[vdW-DF-cx] orthorhombic La4310 (Cmce, orthorhombic): energy of formation = -2.5 eV per atom
[SCAN] 2-manganese tetraphosphide: lattice constant a = 5.079 Å, lattice constant b = 5.795 Å, lattice constant c = 5.829 Å, cell angle α = 107.28 degrees, cell angle β = 115.88 degrees, cell angle γ = 93.71 degrees [measured: a = 5.861, b = 5.104, c = 5.836 Å (diffraction, on the paper's own axes)]
[GGA-PBE] barium yttrium indium selenide Ba2YInSe5 (Cmc2_1, orthorhombic): lattice constant a = 4.303 Å, lattice constant b = 19.117 Å, lattice constant c = 13.482 Å [measured: a = 4.252, b = 18.74, c = 13.271 Å (153 K, diffraction, on the paper's own axes)]
[HSE06] Li2WO3(TeO3) (P2_1/c, monoclinic): calculated band gap = 4.9 eV